Calculated properties

TM run on Hf3Mo2Pd(010) surface (space group #65), 20.6 Å thick finished: work function = 4.54 eV
PBEsol run on Ta2Mn (space group #139), neutral missing Ta atom, Ta-rich environment, 27 atoms per supercell finished: formation energy = 4.23 eV
evGW@r²SCAN run on Sb6S2Se4Te3 (space group #1), neutral missing Se atom (site 1 of 4), 30-atom simulation cell finished: theoretical widest gap near the Fermi level = 0.570 eV, theoretical gap between filled and empty levels = 0.570 eV
SevenNet-0 (machine-learned potential) run on Sc5Ni4Zn (space group P4/mmm) finished: lowest optical phonon at the zone centre (negative if imaginary) = 37.88 cm⁻¹
PBEsol run on Ag6Al (space group #148), neutral antisite Ag on the Al sublattice, Al-rich environment, 28 atoms per supercell finished: formation energy = 0.52 eV
HSE06 run on CaCu3Ge4O12 (space group Im-3) finished: shear modulus (Hill average) = 141.7 GPa, Young's modulus (Hill average) = 354.6 GPa, elastic constant C11 = 432.6 GPa, elastic constant C12 = 140.2 GPa, elastic constant C44 = 138.8 GPa, largest spin moment on one atom = 0.754 μB; vs experimental value: ordered moment = 1.1 μB (polycrystal, for Cu, 5 K, SQUID saturation magnetization per Cu)
r2SCAN run on stannite Cu2HgGeTe4 finished: reflectance at 589 nm = 32.54 %, refractive index at 589 nm = 3.078, extinction coefficient at 589 nm = 1.273, refractive index at 193 nm = 1.593, extinction coefficient at 193 nm = 2.072
PBEsol run on Ga3BNAs3 (space group #1), neutral H interstitial, 32-atom simulation cell finished: density of states within about 0.4 eV of the Fermi level = 0.116 states/eV per atom
r²SCAN+D3(BJ)-ATM run on ordered Sn0.25Ge0.25Si0.5Se2 (space group #5), neutral missing Sn atom, 48-atom supercell, referenced to the pure elements finished: formation energy = 3.98 eV
PBEsol+U run on MoRh2Al (space group #123), neutral missing Mo atom, 32-atom simulation cell finished: density of states within about 0.4 eV of the Fermi level = 0.476 states/eV per atom
LDA run on CsRbRuCl4Br2 (space group I-4m2) finished: formation energy = -1.40 eV per atom
r2SCAN run on Sn3Te2S4, 2D sheet finished: electron affinity = 5.15 eV
r2SCAN run on strontium disilicide (space group #164) finished: elastic constant C33 = 85.25 GPa, elastic constant C44 = 47.35 GPa, Poisson's ratio (Hill average) = 0.217, longitudinal speed of sound in a polycrystal = 5.919 km/s, transverse speed of sound in a polycrystal = 3.559 km/s, elastic Debye temperature = 409.4 K; vs experimental value: SrSi2 (P4332): Debye temperature = 380 K (polycrystal, from elastic constants, quoted from Hashimoto et al.)
r2SCAN run on NaAgC2(110) surface (space group #123), 13.1 Å thick finished: surface energy = 0.22 J/m²
WC run on MgPt5As (space group #123), As-site Si, 1 of 4 replaced finished: density of states within about 0.4 eV of the Fermi level = 0.491 states/eV per atom
r2SCAN run on Pt5Ni, film, in (010) orientation,, ca. 12 Å thick, outermost platinum exchanged for copper finished: magnetic moment = 0.30 μB per atom
HSE06+D3 run on ordered WS1.5Te0.5 (space group #10), 2D sheet, 1-layer finished: theoretical smallest direct gap = 2.168 eV, hole mass (harmonic mean over directions) = 0.442 m_e
WC run on Zr5Te6 (space group P-3m1), Na substituting for Zr (site 1 of 4), 1 in 15 finished: density of states within about 0.4 eV of the Fermi level = 0.713 states/eV per atom
rVV10 run on O3-cobalt(IV) oxide, 2D sheet, 1-layer finished: cleavage energy = 0.43 J/m²
HSE06 run on L12 TiPt3 (space group Pm-3m), Cr substituting for Ti, 1 in 8 (remark: doubtful) finished: density of states within about 0.4 eV of the Fermi level = 0.319 states/eV per atom
r2SCAN run on PbSnSSe (space group #160) finished: volume = 27.1 Å³ per atom
HISS run on NaYSSe(11-20) surface (space group #160), 4.0 Å thick finished: theoretical smallest direct gap = 4.160 eV
BEEF-vdW run on Cu2PdGeSe4 (space group I-42m), As substituting for Se, 1 in 16 finished: density of states within about 0.4 eV of the Fermi level = 0.545 states/eV per atom
HSE06 run on ordered Mg3In0.75Ga0.25 (space group #123) finished: density of states within about 0.4 eV of the Fermi level = 0.354 states/eV per atom
HSE06 run on wurtzite beryllium monoxide, O-site Si, 1 of 24 replaced finished: lattice constant a = 2.723 Å, lattice constant c = 4.473 Å, mean distance from the doped site to its 4 nearest neighbours = 2.050 Å, change in volume per atom = 5.278 %
HSE06 run on CaY3Pt8 (space group #156), Pt-site Ir (site 2 of 4), 1 of 24 replaced finished: density of states within about 0.4 eV of the Fermi level = 0.465 states/eV per atom
PBEsol+DMFT run on YMnSiN(100) surface (space group #129), 7.2 Å thick finished: largest lasting moment of a d shell in the paramagnet = 2.849 μB, largest instantaneous moment of a d shell = 3.157 μB
r2SCAN run on InGaAl2Sb4 (space group P-42m), Ge substituting for In, 1 in 6 finished: density of states within about 0.4 eV of the Fermi level = 0.395 states/eV per atom
PET-OMat-S (machine-learned potential) run on ordered CrIn2Se3.5S0.5 (space group #8) finished: bulk modulus = 47 GPa
HSE06 run on ordered Mg0.25Hg0.25Zn0.5Se (space group #8) finished: formation energy = -0.85 eV per atom
r²SCAN+rVV10 run on SrFe2P4 (space group #139), P-site As, 1 of 16 replaced finished: density of states within about 0.4 eV of the Fermi level = 0.526 states/eV per atom
PBEsol run on Mn3Ga2Al (space group Cmmm), (100) surface, 5.7 Å film finished: work function = 4.57 eV